TiTaRu2 (P4/mmm), -2% biaxial strain in the (110) plane / GGA-PBEsol / lattice constant a 3.069 angstrom / unit-cell parameter c 6.174 angstrom / theoretical density 12.32 g/cm³ / average nearest-neighbor distance 2.608 angstrom / min. Ti–1NN distance 2.591 angstrom / maximum distance from Ti to its first-shell neighbors 2.667 angstrom
tetragonal S2 Sb2 Te1 (I4₁md) / r2SCAN+D3(BJ) / lattice constant a 6.752 angstrom / unit-cell parameter c 14.06 angstrom / theoretical density 4.509 g/cm³ / average nearest-neighbor distance 2.558 angstrom
rhombohedral Ge7 Si6 Sn1 (R3), -1.6% (0001) biaxial strain / GGA-PBEsol / lattice constant a 10.36 angstrom / unit-cell parameter c 9.818 angstrom / theoretical density 4.344 g/cm³ / average nearest-neighbor distance 2.392 angstrom / min. Ge–1NN distance 2.371 angstrom / maximum distance from Ge to its first-shell neighbors 2.607 angstrom
CuPt-ordered GaP₀.₅As₀.₅, at 1 GPa / GGA-PBE / lattice constant a 3.958 angstrom / unit-cell parameter c 19.40 angstrom / theoretical density 4.642 g/cm³ / average nearest-neighbor distance 2.400 angstrom / mean bond length between the Ga site and its 4 nearest neighbours 2.425 angstrom
Pt2SSe3 (P21/m), -0.5% uniaxial strain along [001] / PBE+D3(BJ) / lattice constant a 4.833 angstrom / unit cell dimension b 7.446 angstrom / unit-cell parameter c 6.414 angstrom / theoretical density 9.483 g/cm³ / average nearest-neighbor distance 2.459 angstrom / min. Pt–1NN distance 2.407 angstrom
rhombohedral ordered GeHf₀.₅Zr₀.₅O₃ (R3m), at 6 GPa / GGA-PBE / lattice constant a 5.784 angstrom / unit-cell parameter c 14.29 angstrom / theoretical density 6.150 g/cm³ / average nearest-neighbor distance 2.000 angstrom / mean bond length between the Ge site and its 3 nearest neighbours 1.998 angstrom
GeSi3C4 (R3m), at 15 GPa / GGA-PBEsol / lattice constant a 2.858 angstrom / unit-cell parameter c 34.27 angstrom / theoretical density 4.212 g/cm³ / average nearest-neighbor distance 1.791 angstrom
hexagonal Mn1 Te1 (P6₃/mmc) / GGA-PBEsol / lattice constant a 3.989 angstrom / unit-cell parameter c 6.239 angstrom / theoretical density 7.052 g/cm³ / average nearest-neighbor distance 2.781 angstrom / min. Mn–1NN distance 2.781 angstrom / maximum distance from Mn to its first-shell neighbors 3.119 angstrom [measured: a = 4.13 Å (NiAs type), density = 6 g/cm³ (hexagonal, 298 K)]
CsCNS (Pnma), +1% biaxial strain in the (001) plane / GGA-PBEsol / lattice constant a 8.011 angstrom / unit cell dimension b 6.294 angstrom / unit-cell parameter c 8.196 angstrom / theoretical density 3.070 g/cm³ / average nearest-neighbor distance 1.785 angstrom / min. Cs–1NN distance 3.124 angstrom [measured: CsCNS (Pnma): a = 7.978, b = 6.332, c = 8.332 Å (diffraction, on the paper's own axes); unstrained CsCNS (orthorhombic, Pnma): density = 2.98 g/cm³]
β-LiVAsO₅, under uniaxial strain of -0.75% in the [100] direction / GGA-PBE / lattice constant a 7.631 angstrom / unit cell dimension b 6.539 angstrom / unit-cell parameter c 7.579 angstrom / theoretical density 3.738 g/cm³ / average nearest-neighbor distance 1.743 angstrom / min. Li–1NN distance 2.046 angstrom [measured: LiVAsO5 (Pnma): a = 7.592, b = 6.471, c = 7.422 Å (diffraction, on the paper's own axes)]
monoclinic F12 K2 Li1 Mn3 (C2/m) / PBE+U / lattice constant a 12.20 angstrom / unit cell dimension b 7.508 angstrom / unit-cell parameter c 7.138 angstrom / ∠(a, c) of the conventional cell 121.4 degrees
cubic ordered Ge₂.₅Si₀.₅N₄ (F4̄3m) / r²SCAN / lattice constant a 8.143 angstrom / theoretical density 6.191 g/cm³ / average nearest-neighbor distance 1.881 angstrom